First-principles data

Compound	Space group	Case	Functional	Remark	Result	experiment
ordered TiTe0.25S0.75	P-6m2	+4.5% shear strain between [1-100] and [11-20]	MACE-MPA-0 (machine-learned potential)	-	strain energy 6.100 meV per atom; shear stress component 2.688 GPa	-
PbTiSr2O6	Amm2	at 12 GPa	HSEsol	-	theoretical band-gap energy 2.43 eV	-
Al6NiCoRu	P3m1	on the lattice of RuCoNiSi6	PBEsol	-	electronic DOS in a window of about ±0.2 eV centered on the Fermi energy 0.446 states/eV per atom	-
molybdenum monophosphide	P-6m2	+1% biaxial strain in the (10-10) plane	PBE	-	V/N 14.7 Å³/atom	unstrained MoP (P-6m2): volume = 14.35 Å³/atom (diffraction)
ordered Sn0.25Si0.75O2	C2/m	-2% uniaxial strain along [010]	rigid-ion Morse (force field)	-	strain energy 4.343 meV per atom; uniaxial stress (tension positive) -7.803 GPa	-
magnesium indium telluride	I-4	-	PBEsol	-	lowest optical phonon frequency at Γ (imaginary shown as negative) 47.36 1/cm	-
Y6SiC2Pb	P4/mmm	-	PET-OMAD-S (machine-learned potential)	-	enthalpy of formation -0.60 eV atom⁻¹	-
MoWS3Se	P3m1	-	rev-vdW-DF2	doubtful	effective mass of electrons 0.68 m_e	-
PtPdNi2Si4	Pm	-	r2SCAN	-	theoretical band-gap energy 0.00 eV	-
AlIn2Cu3O6	C2/m	+3% biaxial strain in the (001) plane	PBEsol	doubtful	direction-averaged hole mass m_h (harmonic mean) 1.918 m_e; strain energy 17.93 meV per atom	-
PdCoFe	P3m1	-1% uniaxial strain along [0001]	PBEsol	-	net magnetic moment μ 1.56 Bohr magnetons per atom	-
1T-HfSe2	P-3m1	+1.5% biaxial strain in the (0001) plane	rev-vdW-DF2	without LO-TO splitting	highest phonon wavenumber at q = 0 (without LO–TO splitting) 207 1/cm	-
ordered W0.25Mo0.75S2	Pmm2	+2% biaxial strain in the (010) plane	MACE-MPA-0+D3(BJ) (machine-learned potential)	-	V/N 18.4 Å³/atom	-
NbTiN2	P4/mmm	+0.8% uniaxial strain along [001]	PBEsol	-	mean transverse strain ε_trans -0.143 %	-
NbTa2O6	P-3m1	-2.4% biaxial strain in the (0001) plane	CHGNet 0.3.0 (machine-learned potential)	-	V/N 10.4 Å³/atom	-
β-tin-type indium monoantimonide	-	-1% biaxial strain in the (001) plane	LDA	-	theoretical band-gap energy 0.00 eV	unstrained InSb (cubic, F-43m): band gap = 0.18 eV (300 K)
Zn2Cd3MgS6	P3m1	-	PET-OMat-S (machine-learned potential)	-	V/N 23.6 Å³/atom	-
PdPtSi	F-43m	+3% uniaxial strain along [001], other dimensions held	LDA	-	theoretical band-gap energy 0.00 eV	-
ScIn2GaN4	Cmmm	+2.4% biaxial strain in the (001) plane	GLLB-SC	-	theoretical band-gap energy 0.70 eV	-
ordered GeS0.25Se1.75	C2	-	r2SCAN+D3(BJ)	-	effective mass of electrons 1.15 m_e	-
Zn2CdSb2	P-3m1	-	PBE	-	electronic DOS in a window of about ±0.2 eV centered on the Fermi energy 0.272 states/eV per atom; direction-averaged Drude plasma frequency 4.453 eV; Drude plasma frequency for light polarized in the basal plane 4.670 eV; c-axis Drude plasma frequency 3.984 eV; orientationally averaged ρλ figure of merit 21.77 10⁻¹⁶ Ω m²; ab-plane ρ × λ 19.84 10⁻¹⁶ Ω m²	-
WMn	R-3m	-	PET-OMat-S (machine-learned potential)	not the ground state	E − E(Cmmm) 230.5 meV per atom	-
NbLi3S4	P-43m	-	LDA	-	enthalpy of formation -1.18 eV atom⁻¹	-
CaLa2ZrO6	P21/c	-	PBE	-	V/N 14.9 Å³/atom	-
NaBiZrTiO6	Cm	-	r2SCAN	doubtful	effective mass of electrons 2.68 m_e	-
ScYCaTe2Se2	P2/m	-	r2SCAN+SOC	doubtful: it includes the strain energy of another functional's geometry	enthalpy of formation -1.87 eV atom⁻¹	-
ordered W0.375Mo0.625N	P-3m1	-2% biaxial strain in the (0001) plane	PBE	-	theoretical band-gap energy 0.00 eV	-
Ta2ZrC3	P-3m1	+3.6% biaxial strain in the (0001) plane	PET-OMat-S (machine-learned potential)	-	V/N 12.3 Å³/atom	-
Sn2CSiO8	C2	+3% biaxial strain in the (100) plane	HSE06@PBE	-	theoretical smallest valence-to-conduction band gap at the same k-point 4.223 eV	-
PdCo3Fe4	Im-3m	-	PBE	-	electronic DOS in a window of about ±0.4 eV centered on the Fermi energy 0.927 states/eV per atom; degree of spin polarisation around E_F -62.53 %; largest atomic spin magnetic moment 2.774 Bohr magnetons	-
GeTa4C4Sn	P3m1	+3.38% shear strain between [11-20] and [1-100]	rev-vdW-DF2	-	electronic DOS in a window of about ±0.2 eV centered on the Fermi energy 0.317 states/eV per atom	-
Cd4SSeTe2	P3m1	P3m1 order with 30% unlike pairs	SevenNet-l3i5 (machine-learned potential)	-	modulus of rigidity (Hill average) 12.31 GPa; polycrystalline Young's modulus (Hill) 33.37 GPa; c11 54.51 GPa; c12 33.02 GPa; c13 26.18 GPa; c33 65.99 GPa	-